{"formula": "MnRu3", "sg": "Pmmn", "xc": "TASK", "density of states within about 0.2 eV of the Fermi level [states/eV per atom]": 0.864}
{"formula": "CaMgCu2P2", "sg": "P-3m1", "case": "(11-20) surface, 7.9 Å film", "xc": "DFT (PBEsol)", "calculated band gap [eV]": 0.15}
{"formula": "CuWO₄ (cupric tungstate)", "sg": "P2₁/c", "case": "(0 0 1) facet, 5.3-Å-thick slab", "xc": "N12", "remark": "not the ground state", "electron affinity [eV]": 6.76}
{"formula": "Hf₃Sn₂S₇Se₃", "sg": "P3m1", "case": "point defect P_Se (site 3 of 3), substitution level 1/9", "xc": "HSE06+D3(BJ)", "calculated gap between filled and empty levels [eV]": 0.000}
{"formula": "(0 1 0) Cu₃Nb₂O₈ surface", "sg": "P1̄", "case": "4.8-Å-thick slab", "xc": "HSE06 hybrid DFT", "remark": "not the ground state", "calculated band gap [eV]": 3.34, "lab value": "Cu3Nb2O8 (P-1): band gap 2.5 eV (film, 145 nm, 295 K, UV-vis absorption edge)"}
{"formula": "Ta₅Ga₂C₃", "sg": "R3̄m", "case": "point defect Si_Ga, substitution level 1/8", "xc": "r2SCAN meta-GGA", "substitution energy [eV]": 0.31}
{"formula": "Mg2SnSiAs4", "sg": "I-4", "case": "(100) surface, 12.0 Å film", "xc": "HSE06 hybrid DFT", "calculated smallest direct gap [eV]": 1.462}
{"formula": "Pb₃Sn₃S₂Se₄", "sg": "P3̄m1", "xc": "DFT (PBEsol)", "bulk modulus [GPa]": 57}
{"formula": "BaLaTi2O5", "sg": "P4/mmm", "case": "neutral Ti-on-La antisite, 36-atom cell, from the pure elements", "xc": "r2SCAN-L", "remark": "doubtful: it includes the strain energy of another functional's geometry", "formation energy [eV]": 3.40}
{"formula": "(112̄0) Y₃C₂ surface", "sg": "R3̄m", "case": "7.2-Å-thick slab", "xc": "HSE06 hybrid DFT", "remark": "doubtful: it includes the strain energy of another functional's geometry", "surface energy [J/m²]": 1.45}
{"formula": "(1 0 0) Au₅Ag₂Cu surface", "sg": "I4/mmm", "case": "8.0-Å-thick slab", "xc": "DFT (PBEsol)", "density of states within about 0.2 eV of the Fermi level [states/eV per atom]": 0.317}
{"formula": "TlNiGaF₆", "sg": "P312", "case": "point defect v_F×, 27 atoms per supercell", "xc": "r2SCAN+rVV10", "net spin moment of the cell [μB]": 5, "largest spin moment on one atom [μB]": 1.755}